Simulation summary

[r2SCAN] TiPtSi (Pnma), -4.5% biaxial strain in the (001) plane: minimum optical phonon frequency ω_min at the Γ point (imaginary modes negative) = 88.37 cm^-1
[r2SCAN] NaHSeO4 (P21/c), +1.2% uniaxial deformation along [001]: longest center-to-vertex distance in the O coordination polyhedron = 1.648 Å, mean strain normal to the load axis = -0.346 %
[LDA] Mg2SSe (P4/mmm), -1.5% uniaxial strain along [110]: calculated direct band gap = 2.114 eV
[PBEsol] SnAuAg (I4/mmm), -1.5% uniaxial deformation along [110]: volume = 19.7 A^3/atom
[HSE06@PBE] Ba2OBr2 (Cmmm): calculated VBM–CBM gap = 4.42 eV
[PBEsol] Co9NbTaTi (P4mm), under biaxial strain of -1% in the (001) plane: mean density of states in a window of roughly ±0.4 eV centred on EF = 1.151 states/eV per atom
[GW (G0W0 from PBE)] Na3As (Fm-3m): calculated direct band gap = 0.864 eV
[PET-OMat-S (machine-learned potential)] Na2NiO6 (R-3) (remark: doubtful: it relaxed to a cell whose proportions differ from the given one's by over 8%): single-crystal elastic constant C11 = -9.15 GPa, single-crystal elastic constant C12 = 72.07 GPa, single-crystal elastic constant C13 = 32.35 GPa, single-crystal elastic constant C33 = 58.34 GPa, single-crystal elastic constant C44 = -22.70 GPa
[r²SCAN+D3(BJ)] ZnMgNBr (R3m), P = 1.5 GPa: average electron effective mass = 0.19 m0
[PBE] PtNiGeSi (Pm) (remark: doubtful: it includes the strain energy of another functional's geometry): heat of formation = -0.45 eV/atom
[PBEsol] PbZrO3 (Amm2), +3% biaxial strain in the (001) plane: length of lattice vector a = 4.238 Å, b = 6.037 Å, c-axis lattice parameter = 5.834 Å, theoretical density = 7.708 g/cm^3, avg. NN distance rNN = 2.112 Å, shortest bond length from Zr to its first coordination sphere = 2.032 Å; vs experiment: PbZrO3 (Amm2): a = 4.134, b = 5.89, c = 5.897 Å (diffraction, on the paper's own axes); unstrained PbZrO3 (Pbam): density = 8.3 g/cm³
[PBEsol] Hf3Zr2N5 (R-3m), at 12 GPa: mean density of states in a window of roughly ±0.2 eV centred on EF = 0.308 states/eV per atom
[PBE] TaVCSi (R3m), +1% uniaxial deformation along [0001]: calculated VBM–CBM gap = 0.00 eV
[r2SCAN] InPO4 (Pnma), +1.2% uniaxial strain along [010]: longest center-to-vertex distance in the In coordination polyhedron = 2.300 Å, mean strain normal to the load axis = -0.301 %
[PBEsol] HgCsSb (P63/mmc): calculated VBM–CBM gap = 0.00 eV
[PBE] Ti2HfN3 (I4/mmm), under biaxial strain of +2.4% in the (100) plane: calculated VBM–CBM gap = 0.00 eV